Calculated properties

r²SCAN+rVV10 gives Al2SnO5 [C2/c, No. 15] an average volume per atom of 11.0 A^3/atom.

r2SCAN predicts that CdSb2O6 [P-31m, No. 162] has an average volume per atom of 12.9 A^3/atom.

r²SCAN0 predicts that Ba3SrO4 [Pm-3m] has an average volume per atom of 20.1 A^3/atom.

HSE06+D3 gives HgGa4Sb4Te [Pmn21] an average volume per atom of 28.6 A^3/atom.

r2SCAN predicts that InP (indium phosphide) has an average volume per atom of 25.8 A^3/atom. As measured, it has a volume of 25.27 Å³/atom (diffraction).

HSE06 gives MgCdTi2O6 [R3] an average volume per atom of 10.9 A^3/atom.

r2SCAN gives W4B3 [C2/m, No. 12] an average volume per atom of 11.5 A^3/atom.

r²SCAN+U gives La15Ni8O32 [Cm] an average volume per atom of 13.5 A^3/atom.